DFT results

When Lu3Ba4NaH6O6 in No. 167 is calculated with DFT (r2SCAN), the theoretical direct gap Eg^dir is 3.40 eV.
We ran hybrid DFT (HSE06) on SnZrBa2O6 in No. 123 and found that its theoretical direct gap Eg^dir is 3.71 eV, its theoretical Eg (with SOC) is 3.38 eV, its mass density is 6.71 g/cc and its energy above the lowest-energy combination of other phases is 20 meV/atom. When BaZr0.5Sn0.5O3 (alloy, Pm-3m) is measured, the band gap is 4.2 eV (UV-vis diffuse reflectance at room temperature).
We ran hybrid DFT (HSE06) on Zr2Na4Si3O12 in No. 167 and found that its theoretical direct gap Eg^dir is 6.10 eV.
When Hf2CsN3 in No. 139 is calculated with hybrid DFT (HSE06), the theoretical direct gap Eg^dir is 2.21 eV.
We ran hybrid DFT (HSE06) on Na2Si(PO4)2 in P-3 and found that its theoretical direct gap Eg^dir is 7.06 eV.
When AlLi5Cs6As2Te2Se2 in No. 72 is calculated with hybrid DFT (HSE06), the theoretical direct gap Eg^dir is 2.46 eV and the theoretical Eg (with SOC) is 2.34 eV.
When MoTaAgS4 in No. 10 is calculated with hybrid DFT (HSE06), the theoretical direct gap Eg^dir is 0.82 eV.
We ran hybrid DFT (HSE06) on W2HoTlO8 in No. 15 (remark: 4f levels left out) and found that its theoretical direct gap Eg^dir is 4.14 eV and its theoretical Eg (with SOC) is 3.99 eV.
We ran hybrid DFT (HSE06) on Nb2Zr6O17 in No. 5 and found that its theoretical direct gap Eg^dir is 4.55 eV and its theoretical Eg (with SOC) is 4.45 eV.
We ran hybrid DFT (HSE06) on SnRaO3 in No. 221 and found that its theoretical direct gap Eg^dir is 2.20 eV and its theoretical Eg (with SOC) is 1.98 eV.
We ran hybrid DFT (HSE06) on SnSe2 (stannic selenide) in No. 227 and found that its theoretical direct gap Eg^dir is 1.16 eV. In the lab, SnSe2 (CdI2 type, P-3m1) shows a smallest direct gap of 1.62 eV (single crystal, 300 K, forbidden direct transitions, optical absorption edge).
When AlIn3SeS5 in No. 144 is calculated with hybrid DFT (HSE06), the theoretical direct gap Eg^dir is 2.85 eV, the theoretical Eg (with SOC) is 2.78 eV, the mass density is 3.90 g/cc and the energy above the lowest-energy combination of other phases is 19 meV/atom.